Calculated properties

DFT (PBE) run on Al1 Ga1 N3 Y1 (Cc) finished: atomic volume = 13.1 A^3/atom
DFT (PBEsol) run on ordered NaTa0.5Nb0.5O3 (P4/m) finished: atomic volume = 11.9 A^3/atom
PET-MAD-S 1.6 (machine-learned potential) run on titanium(III) nitride (Immm) finished: atomic volume = 9.5 A^3/atom; vs measured: TiN (Fm-3m): volume = 9.51 Å³/atom (diffraction)
DFT (PBEsol) run on Si4 W3 Zr2 (C2/m) finished: atomic volume = 15.6 A^3/atom
MACE-MPA-0+D3(BJ) (machine-learned potential) run on SnSiO4 (Cmmm) finished: atomic volume = 10.1 A^3/atom
DFT (PBE) run on Br2 Cs3 H1 (P-6m2) finished: atomic volume = 45.3 A^3/atom
r2SCAN meta-GGA run on ordered SnS1.25Se0.75 (R3m) finished: atomic volume = 25.0 A^3/atom
PET-OMat-S (machine-learned potential) run on ditantalum silicide (I4/mcm) finished: atomic volume = 16.2 A^3/atom
DFT (PBEsol) run on Co1 Mo3 Ru3 (R3m) finished: atomic volume = 13.8 A^3/atom
r2SCAN meta-GGA run on ordered Zn0.75Cd0.25Te (P-43m) finished: atomic volume = 30.1 A^3/atom
PBEsol+D3 run on tetragonal silicon(IV) sulfide (remark: doubtful: it relaxed to a cell whose proportions differ from the given one's by over 8%) finished: atomic volume = 20.6 A^3/atom; vs measured: volume = 21.34 Å³/atom (diffraction)
DFT (PBEsol) run on ordered In0.5Al0.5GaO3 (Cm) finished: atomic volume = 11.1 A^3/atom
MACE-MPA-0 (machine-learned potential) run on Cd1 Mn1 O7 V2 (C2) finished: atomic volume = 14.2 A^3/atom
rigid-ion Morse (force field) run on MnCoFe4O8 (F-43m) finished: atomic volume = 10.5 A^3/atom
SevenNet-0 (machine-learned potential) run on Ni1 Pd1 Si2 (Pmn21) (remark: doubtful: it relaxed to a cell whose proportions differ from the given one's by over 8%) finished: atomic volume = 13.5 A^3/atom
SevenNet-0 (machine-learned potential) run on As3 Ga4 N1 (I-42m) finished: atomic volume = 20.5 A^3/atom
PET-MAD-S 1.6 (machine-learned potential) run on Cu3 Pt1 (C2/m) finished: atomic volume = 12.6 A^3/atom
rigid-ion Morse (force field) run on ordered Ge0.25Si0.75O2 (C2/m) finished: atomic volume = 8.6 A^3/atom
DFT (PBE) run on ordered RuNiSn0.5Ge0.5Si (Pm) finished: atomic volume = 14.7 A^3/atom
DFT (PBEsol) run on Lu2TaAsO8 (Cm) finished: atomic volume = 11.9 A^3/atom
PET-OMat-S (machine-learned potential) run on Al1 As2 Ga1 In4 P4 (C222) finished: atomic volume = 25.4 A^3/atom
PET-OMAD-S (machine-learned potential) run on Ag1 Ga6 Hf4 Zn1 (C2/m) finished: atomic volume = 16.5 A^3/atom
vdW-DF-C09 run on Cs1 F6 Hf1 Rb1 (P3m1) finished: atomic volume = 17.2 A^3/atom
DFT (PBE) run on ordered W0.5Mo0.5Si2 (C2/m) finished: atomic volume = 13.6 A^3/atom
MACE-MPA-0 (machine-learned potential) run on C1 Si4 (C2/m) finished: atomic volume = 15.9 A^3/atom
DFT-LDA run on palladium (Fm-3m) finished: atomic volume = 14.1 A^3/atom; vs measured: volume = 14.71 Å³/atom (diffraction)
DFT-LDA run on CdI2-type platinic oxide finished: atomic volume = 11.0 A^3/atom
PBE+D3(BJ) run on ordered W0.75Mo0.25S0.25Te1.75 (Pm) finished: atomic volume = 23.6 A^3/atom
DFT (PBE) run on LuSi2TaO8 (I-4m2) finished: atomic volume = 11.0 A^3/atom
DFT-LDA run on dilithium oxide (Fm-3m) finished: atomic volume = 7.6 A^3/atom; vs measured: volume = 8.26 Å³/atom (diffraction)
SevenNet-0+D3(BJ) (machine-learned potential) run on O1 S1 Ti2 (Imm2) finished: atomic volume = 12.2 A^3/atom
DFT (PBEsol) run on GeSi2 (C2/m) finished: atomic volume = 21.0 A^3/atom